Computed values

Q: What does DFT-r2SCAN give for InBAs2 in P-4m2 (ε_biax = +1.5% in the (001) plane)?
A: The energy relative to the unstrained cell is 3.854 meV/atom and the mean in-plane stress, positive in tension is 2.022 GPa.

Q: What does HSE06@PBE give for indium(III) sulfide in Cc?
A: The theoretical smallest direct gap is 1.943 eV.
Measurements on In2S3 (β, tetragonal, spinel type, I41/amd) find a smallest direct gap of 2.03 eV.

Q: What does MS2 give for Pb4C3Ge in Amm2?
A: The theoretical band gap is 0.00 eV.

Task: estimate the DFT-PBEsol result for Na3W4O12 in Im-3m.
Answer: volume 12.1 Å³/atom

Q: What does DFT-PBE give for tetragonal zirconium dioxide (uniaxially strained by -0.75% along [110])?
A: The volume is 11.4 Å³/atom.
Measurements on unstrained ZrO2 (P42/nmc) find a volume of 11.13 Å³/atom (diffraction).

Task: estimate the PET-MAD-S 1.6 (machine-learned potential) result for PbGe2S3 in P-3m1.
Answer: shear modulus (Hill average) 36.31 GPa, Young's modulus (Hill average) 90.86 GPa, elastic constant C11 104.9 GPa, elastic constant C12 29.77 GPa, elastic constant C13 45.88 GPa and elastic constant C33 95.29 GPa

Q: What does rSCAN give for CaCd9Co2 in P6/mmm (remark: doubtful: the run may have ended in a false, metastable or unconverged electronic or spin state)?
A: The density of states within about 0.4 eV of the Fermi level is 0.621 states/eV per atom and the largest spin moment on one atom is 0.000 μB.

Q: What does HSEsol give for silver orthoborate in R-3c?
A: The theoretical band gap is 2.18 eV.

Q: What does revTPSS give for La3Si2N3O4 in Immm (+2.25% biaxial strain in the (001) plane)?
A: The theoretical band gap is 1.17 eV.

Q: What does GLLB-SC give for the scandium silver bromide ScAgBr4 in P2/m (uniaxially strained by -2.4% along [001]) (remark: doubtful)?
A: The electron effective mass is 1.54 m_e.

Q: What does PBE+U give for the calcium iron chromium oxide CaFe3Cr4O12 in Im-3?
A: The magnetic moment is 0.20 μB/atom.

Task: estimate the DFT-PBE result for VZrS2Se2 in P-3m1 (+1.5% biaxial strain in the (0001) plane).
Answer: theoretical band gap 0.00 eV

Q: What does r2SCAN+rVV10 give for CaHf2O5 in Cmcm (+1.5% biaxial strain in the (001) plane, other dimensions held)?
A: The theoretical band gap is 5.10 eV.

Q: What does PET-MAD-S 1.6 (machine-learned potential) give for CuPt-ordered GaInSb2?
A: The lowest optical phonon at the zone centre (negative if imaginary) is 40.62 cm⁻¹.

Q: What does DFT-PBEsol give for scandium aluminate in R32 (uniaxial [0001] strain of +2%, laterally clamped)?
A: The electron effective mass is 1.75 m_e.

Task: estimate the BLYP result for the titanium ruthenium oxide TiRuO3 in R3c.
Answer: theoretical band gap 0.42 eV